Formula, Space group, Theory, Remark, Volume per atom [Å^3/atom], measured
1T-palladium diselenide, -, HSE06+D3(BJ), -, 18.6, PdSe2 (Pbca): volume = 21.20 Å³/atom (diffraction)
Au₃TaSe₂S₂, Cmm2, r2SCAN meta-GGA, -, 27.0, -
Co₂WGe₂, Fmmm, r²SCAN+rVV10, -, 13.1, -
Y₄PtCu₃, Pmm2, HISS+SOC, -, 22.2, -
Ag₂Cu₇, I4/mmm, MEAM (force field), doubtful: it relaxed to a cell whose proportions differ from the given one's by over 8%, 12.9, -
Cd₃HgTe₄, Amm2, MS-PBEl, -, 37.4, -
TiTaAl4, Cmcm, r²SCAN+SOC, -, 15.8, -
Ca₁₂Sn₃SiO₄, P4/mmm, MACE-MPA-0 (machine-learned potential), -, 22.8, -
trirutile zinc tantalate, -, GGA-PBEsol, -, 11.5, ZnTa2O6 (Pbcn): volume = 11.32 Å³/atom (diffraction)
TaNbMo₁₀, C2/m, PET-MAD-S 1.6 (machine-learned potential), -, 16.0, -
Ru6Co6Cu3Ni, Fmm2, GGA-PBEsol, -, 11.8, -
CdZn3S4, Cm, r2SCAN meta-GGA, -, 21.0, -
HfNbNi₂Si₄, P4mm, MACE-MPA-0 (machine-learned potential), -, 14.5, -
Al2PN, P4/mmm, LAK, -, 12.4, -
Ba3SrPo4, Pm-3m, r2SCAN meta-GGA, -, 45.2, -
Sb₆STe₈, Cm, r²SCAN+D3(BJ), -, 32.0, -
Bi2O3, Pbcn, HSE06 hybrid DFT, -, 18.5, Bi2O3 (P-421c): volume = 16.91 Å³/atom (diffraction)
TaNb₃Co₂Si₄, C2, GGA-PBEsol, doubtful: it relaxed to a cell whose proportions differ from the given one's by over 8%, 13.8, -
PdPt₃Te₅Se₃, R3, MACE-MPA-0 (machine-learned potential), -, 23.1, -
Zn3HgSSe3, Pm, GGA-PBEsol, -, 23.1, -
SnTeO₅, C2/c, r²SCAN+rVV10, -, 15.1, -
MgZnSi₂O₆, C2/c, rigid-ion Morse (force field), -, 11.1, -
CaO₄, P2/m, GGA-PBEsol, -, 12.6, -
CaYPt2, Amm2, GGA-PBEsol, -, 21.8, -
beta-LiSn, -, r2SCAN meta-GGA, -, 21.1, LiSn (P2/m): volume = 20.53 Å³/atom (diffraction)
hexagonal zirconium monoxide, -, r2SCAN meta-GGA, -, 12.9, ZrO (Fm-3m): volume = 12.33 Å³/atom (diffraction)
La₃AuGa₃Ge₂, P-62m, PET-MAD-S 1.6 (machine-learned potential), -, 23.5, -
TaNb₃Se₈, P-3m1, r²SCAN+D3(BJ), -, 21.9, -
TiPd₂, I4/mmm, MACE-MPA-0 (machine-learned potential), -, 15.7, -
Pd₃Sn₄, P-1, r²SCAN+rVV10, -, 20.3, -
MoWPd₂Pt₂, Pmm2, EAM (force field), -, 15.8, -
Hf₂PdSi₂, Immm, GGA-PBEsol, -, 16.2, -